Within MACE-MPA-0 (machine-learned potential), orthorhombic RuCo3Ni2 [Pmmm] is found to have a formation energy of 0.1 eV per atom.

AgF [Pm-3m] (+2% biaxial strain in the (001) plane) was studied in PET-OMat-S (machine-learned potential), where its volume equals 14 Å³ per atom. Measurements on unstrained AgF (Fm-3m) find a volume of 14.89 Å³/atom (diffraction).

Within PET-OMat-S (machine-learned potential), monoclinic Au3AgSn4 [P2/m] (remark: without LO-TO splitting) is found to have a highest zone-center phonon frequency of 177 cm⁻¹.

tetragonal SnSiO4 [P-42_1m] was studied in GGA-PBE, where its formation energy equals -2.0 eV per atom.

Within HSEsol, MnNiTi2O6 [R3] (+3.38% shear strain between [11-20] and [0001]) is found to have a largest spin moment on one atom of 4.503 μB.

CaSn2Sb2 [I4/mmm] (at 4 GPa) was studied in revPBE, where its calculated band gap equals 0.0 eV.

monoclinic Ta3VC4 [C2/m] (on the lattice of Ta3NbC4) was studied in GGA-PBE, where its mean distance to the nearest neighbour equals 2.210 Å and its mean distance from the V site to its 6 nearest neighbours equals 2.218 Å.

Within GGA-PBEsol, tetragonal Pb3Ru2O7 [I4/mmm] (remark: doubtful) is found to have a net magnetic moment of 0.1 μB per atom.

hexagonal WMoS2Te2 [P-6m2] was studied in r2SCAN+rVV10, where its lowest optical phonon at the zone centre (negative if imaginary) equals 28.08 cm⁻¹.

monoclinic Sr4Cd4Pb3Te3 [Cm] (-3% biaxial strain in the (001) plane) was studied in GGA-PBE, where its density of states within about 0.4 eV of the Fermi level equals 0.313 states/eV per atom, its energy relative to the unstrained cell equals 7.908 meV/atom and its mean in-plane stress, positive in tension equals -1.242 GPa.

In3GaNSb3 [Pmm2] was studied in PET-OMAD-S (machine-learned potential), where its bulk modulus equals 56 GPa.

Within SevenNet-0 (machine-learned potential), monoclinic Li2Cu2TeO6 [C2/m] is found to have a volume of 11 Å³ per atom.